triclinic Mg₂BiAsP₂ (space group P1) | TPSS | ΔEf -0.31 eV/atom
trigonal CdHg₃Zn₂Se₆ (space group P3m1) | DFT (PBEsol) | elastic stiffness c44 15.22 GPa | Voigt-Reuss-Hill Poisson ratio ν_VRH 0.358 | polycrystalline longitudinal sound velocity 3.339 km s⁻¹ | vt (polycrystal) 1.569 km s⁻¹ | elastic Debye temperature θD 176.4 K
tetragonal YC₂, uniaxial strain ε = +2% along [110] | HISS (remark: without LO-TO splitting) | highest-frequency Γ mode without LO–TO splitting 1782 cm^-1
monoclinic Ta₂V₄N₃ (space group C2/m) | r2SCAN meta-GGA | ΔEf -1.03 eV/atom
tetragonal HfMoN (space group P4/nmm) | DFT (PBEsol) | product of resistivity and electron mean free path in the ab plane 11.65 10⁻¹⁶ Ω m² | ρ0λ along c 12.21 10⁻¹⁶ Ω m² | Voigt-Reuss-Hill Poisson ratio ν_VRH 0.264 | polycrystalline longitudinal sound velocity 6.203 km s⁻¹ | vt (polycrystal) 3.514 km s⁻¹ | elastic Debye temperature θD 496.0 K
cubic MgHfNi₄ (space group F4̄3m) | MACE-MPA-0 (machine-learned potential) | ΔEf -0.43 eV/atom
tetragonal YNbO₄ | DFT (PBEsol) | calculated Eg 3.83 eV; vs experimental value: YNbO4 (C2/c): band gap 4.1 eV (powder, absorption edge and luminescence excitation)
tetragonal VZn₃Cu₂ (space group P4/mmm) | DFT (PBEsol) (remark: doubtful) | e-ph coupling constant 0.350
cubic KTaO₃, uniaxial strain ε = -1.2% along [001] | DFT (PBEsol) | strain energy Es 2.559 meV atom⁻¹ | uniaxial stress (tension positive) -5.495 GPa
rhombohedral In₅N₂As₂Sb (space group R3m) | PET-OMAD-S (machine-learned potential) | bulk modulus B 62 GPa
rhombohedral FrFeF₆ (space group R3̄), same cell size and shape as FrOsF₆ | DFT (PBEsol) | net magnetization 0.38 μB per atom
AsGa3N4 (space group R3m), on the lattice of InGa3N4 | PET-OMat-S (machine-learned potential) | min. optical phonon freq. at Γ (imag. as negative) 62.22 cm^-1
hexagonal ZrAuZn₄ (space group P6/mmm) | HSE06 hybrid DFT | cell volume per atom 16.3 Å³ per atom
orthorhombic RbPTe₃ (space group Immm) | DFT (PBEsol) | ΔEf -0.22 eV/atom
hexagonal InBiO₂ (space group P6₃/mmc), biaxially strained by -3.6% in the (112̄0) plane | r2SCAN meta-GGA | cell volume per atom 16.2 Å³ per atom
tetragonal Cu₂ZnI₄ (space group I4̄2m) | r2SCAN meta-GGA (remark: without LO-TO splitting) | highest-frequency Γ mode without LO–TO splitting 171 cm^-1
NbRh3Ga2 (space group P4/mmm) | DFT (PBEsol) | elastic stiffness c33 342.2 GPa | elastic stiffness c44 120.1 GPa | Voigt-Reuss-Hill Poisson ratio ν_VRH 0.303 | polycrystalline longitudinal sound velocity 5.858 km s⁻¹ | vt (polycrystal) 3.112 km s⁻¹ | elastic Debye temperature θD 429.3 K
orthorhombic YLu₃Ag₂O₄ (space group Amm2) | r2SCAN meta-GGA | D(E) averaged from about 0.4 eV below to about 0.4 eV above EF 0.167 states/eV per atom | highest Γ-point phonon frequency of the simulation cell 617.8 cm^-1 | ΔE_mix vs. I4/mmm Y₂AgO₂ and I4/mmm Lu₂AgO₂ 2.209 meV atom⁻¹
monoclinic Pb₄Sn₂S₃Se₃ (space group C2/m) | HSE06 hybrid DFT | calculated Eg 0.38 eV
monoclinic Na₂Sc₂SeTe₃ (space group C2) | DFT-LDA | average electron effective mass 1.52 m_e
hexagonal close-packed Ti, biaxially strained by +1.2% in the (101̄0) plane | GFN1-xTB (tight binding) (remark: without LO-TO splitting) | highest-frequency Γ mode without LO–TO splitting 296 cm^-1
monoclinic ordered Mg₀.₅Hg₀.₅O (space group C2/c) | HSE06+BSE | binding energy of the first direct exciton 0.502 eV | real part of the complex refractive index at 589 nm with excitonic effects 2.398
tetragonal ZnCu₂Cl₄ (space group I4̄2m), at p = 16 GPa | HSE06 hybrid DFT | calculated smallest direct gap 3.442 eV
cubic TaMnCoAl (space group F4̄3m), at p = 3 GPa | r2SCAN meta-GGA | min. optical phonon freq. at Γ (imag. as negative) 219.6 cm^-1 | mean κ_lat (T = 300 K) 28.68 W/mK | κl,avg (300 K, no isotope scattering) 28.68 W/mK